tetragonal BaTiO$_3$, kelvin: 425 by dynamics in feram → Curie temperature from feram simulations 354 K, feram-simulated electric polarisation P at T = 425 K 0.0 μC/cm2
orthorhombic In$_2$GaP$_3$ in Imm2, thickness: 1500, lifetime: 10 by DEVSIM → overall tandem photovoltaic conversion efficiency 35.7 %, short-circuit photocurrent density of the top junction 20.9 mA/cm², Si bottom-cell J$_{sc}$ 21.8 mA/cm², upper sub-cell open-circuit voltage V$_{oc}$ 1.23 V
perovskite KNiF3 in Pm-3m, kelvin: 300 by UppASD → maximum magnon frequency at 300 K 24 THz, maximum magnon frequency at 0 K 27.4 THz, Néel temperature by the dynamics' Monte Carlo 636 K [observed: Néel temperature 253.5 K (perovskite)]
cubic SiF$_4$ in I$\bar{4}$3m, energy: 28.3 by Cantera → retention temperature 89 K, sublimation temperature at 1 bar 156 K, enthalpy of sublimation at 1 bar 25.6 kJ/mol
beta-Sn in I41/amd, mu star: 0.09 by linear response in PBEsol → electron-phonon coupling parameter λ$_{el}$-ph 0.76 [observed: electron–phonon coupling constant 0.72 (tunnelling)]
rhombohedral perovskite CsGeCl$_3$ by r²SCAN → net magnetic moment μ 0.00 μ_B/atom
MgZnO2 in P3m1 by DD-RSH-CAM with spin-orbit coupling → calculated lowest direct band-to-band transition energy minus band gap in DD-RSH-CAM 0.00 eV, screening parameter μ 1.37 Å⁻¹
tetragonal LiEuN in P4$_2$/mmc by r²SCAN → V/N 16.4 Å3/atom
cubic Pb$_3$Bi in Pm$\bar{3}$m, mu star: 0.09 by anisotropic Eliashberg theory in PBEsol with spin-orbit coupling → superconducting temperature by anisotropic Eliashberg theory with spin-orbit coupling 9.0 K
rhombohedral CsGeBr3 in R3m, kelvin: 350 by dynamics in feram → Curie temperature from feram simulations 412 K, feram-simulated electric polarisation P at T = 350 K 25.0 μC/cm2
monoclinic POCl$_2$F in P2$_1$/c by r²SCAN+rVV10 → ρ 2.19 g cm⁻³, formation energy with respect to competing phases 14 meV/atom, E$_{coh}$ 3.71 eV atom⁻¹
trigonal Eu$_2$H$_2$O in P$\bar{3}$m1 by r²SCAN → V/N 14.7 Å3/atom
cubic perovskite SrNbO$_3$, u: 2.4, j: 0.0, wavelength: 1064 by PBEsol+DMFT → free-electron plasma energy from dynamical mean-field theory 4.26 eV, DMFT-calculated plasma edge position 1.91 eV, real part of the dielectric function at 1064 nm from DMFT -9, DMFT ε$_2$ at 1064 nm 1.7
zinc-blende InAs in F$\bar{4}$3m by HSE06 with spin-orbit coupling → signed inversion gap at the HSE06 level (positive if normal, negative if inverted) 0.31 eV, spin-orbit splitting of the valence top by HSE06 0.39 eV, height of the fourfold level over the branch point by HSE06 -0.42 eV
cubic RbNa$_2$Bi in Fm$\bar{3}$m by G0W0@HSE06, with HSE06's spin-orbit coupling → one-shot GW inversion energy including SOC (negative for inverted band order) 0.31 eV, calculated G0W0 gap at the same k-point without SOC 0.92 eV
cubic Zn$_3$BeTe$_4$ in P$\bar{4}$3m by r²SCAN → minimum directional electron effective mass 0.26 mₑ, effective electron mass m$_n$* in the direction of largest mass 0.26 mₑ, electron effective mass for density of states calculations 0.59 mₑ, interband spacing to the next-higher band at the electron band edge 0.00 eV, smallest splitting between the lowest and next conduction bands near the conduction band minimum 0.00 eV, minimum eigenvalue of the hole effective-mass tensor 0.53 mₑ
cubic Na$_3$SrMo$_4$O$_{12}$ in Im$\bar{3}$m by r²SCAN → V/N 11.8 Å3/atom
orthorhombic PSCl$_2$F in Pnma by r²SCAN+rVV10 → ρ 2.06 g cm⁻³, E$_{coh}$ 3.23 eV atom⁻¹
wurtzite ZnSe in P6$_3$mc by r²SCAN → calculated electronic band gap 1.92 eV [observed: band gap 2.8 eV (wurtzite, 0 K, direct)]
wurtzite AlN in P63mc by r²SCAN → V/N 10.4 Å3/atom [observed: volume 10.43 Å³/atom (diffraction)]
beta-Ga2O3 in C2/m by r²SCAN, with self-interaction removed → hole self-trapping energy 0.68 eV, self-trapped hole level depth 1.84 eV
Ga4As3P in P-43m, thickness: 1500, lifetime: 10 by a simulation of the tandem cell → top-cell fill factor 88 %
KMoO3 in Pm-3m, wavelength: 1064, diameter: 100, height: 30 by FDTD → optical absorption efficiency at λ = 1064 nm 4.59, wavelength at which the disc resonates 1096 nm, on-resonance absorption efficiency factor of the disc 5.25
LiEuH3 in Pm-3m, low: 30, high: 60, field: 5 by UppASD → average magnetic entropy change between 30 and 60 K for a field change of 5 T 13.7 J/(kg K), maximum magnetic entropy change for a field change of 5 T 22.3 J/(kg K), Monte Carlo Curie temperature T$_C$ 59 K [observed: Curie temperature 38 K]